DFT results

Formula  Symmetry  Case  Method  Remark  Result  expt.
ordered W₀.₅Mo₀.₅S₂  -  ultrathin sheet  HSE06  -  computed largest eigenvalue gap in the neighborhood of the Fermi level 2.287 eV; computed HOMO-LUMO gap 2.287 eV  -
ordered Sc₀.₈In₀.₂N  Immm, no. 71  neutral V_{N} (site 2 of 3), cell size N_atoms = 30  PBE  -  computed largest eigenvalue gap in the neighborhood of the Fermi level 0.469 eV; computed HOMO-LUMO gap 0.000 eV  -
Al₂GaInN₄  Cm, no. 8  neutral Ga_{In} (site 1 of 2), cell size N_atoms = 32  PBE  -  computed largest eigenvalue gap in the neighborhood of the Fermi level 1.914 eV; computed HOMO-LUMO gap 1.914 eV  -
HfVO4  Pmn21  Bi substituting for V, 1 in 4  B3LYP  -  computed largest eigenvalue gap in the neighborhood of the Fermi level 2.236 eV; computed HOMO-LUMO gap 2.236 eV; net μ_spin per cell 2 μ_B; largest on-site spin moment 1.009 μ_B  -
AlInN₈Sc₆  Pmmm, no. 47  C_{N} (next to 1 Al and 5 Sc), 12.5% C doping  PBE0  doubtful: a missing or small moment may come from starting with too little spin, or none  computed largest eigenvalue gap in the neighborhood of the Fermi level 0.364 eV; computed HOMO-LUMO gap 0.000 eV; net μ_spin per cell 0.000 μ_B; largest on-site spin moment 0.000 μ_B  -
WSeTe  -  sheet  LDA  -  computed largest eigenvalue gap in the neighborhood of the Fermi level 1.348 eV; computed HOMO-LUMO gap 1.348 eV  -
B₂NP  P3m1, no. 156  -  PBE0@PBE  -  computed largest eigenvalue gap in the neighborhood of the Fermi level 1.671 eV; computed HOMO-LUMO gap 1.671 eV  -
Al2AsSb  Pmn21  Se substituting for As, 1 in 8  PBE  -  computed largest eigenvalue gap in the neighborhood of the Fermi level 0.785 eV; computed HOMO-LUMO gap 0.000 eV  -
SnSi3O8  Cmmm  -  HSE06@PBE  -  computed largest eigenvalue gap in the neighborhood of the Fermi level 5.509 eV; computed HOMO-LUMO gap 5.509 eV  -
ferroelectric LiNbO3  R3c  -  PBE  -  computed largest eigenvalue gap in the neighborhood of the Fermi level 3.527 eV; computed HOMO-LUMO gap 3.527 eV  band gap = 3.88 eV (UV absorption edge)
Mo₂SSe₂Te  P3m1, no. 156  neutral Se_{Te}, cell size N_atoms = 24  HSEsol  -  computed largest eigenvalue gap in the neighborhood of the Fermi level 0.885 eV; computed HOMO-LUMO gap 0.885 eV  -
Cu2InAlO4  P2/m  -  HSE06  -  computed largest eigenvalue gap in the neighborhood of the Fermi level 2.527 eV; computed HOMO-LUMO gap 2.527 eV  -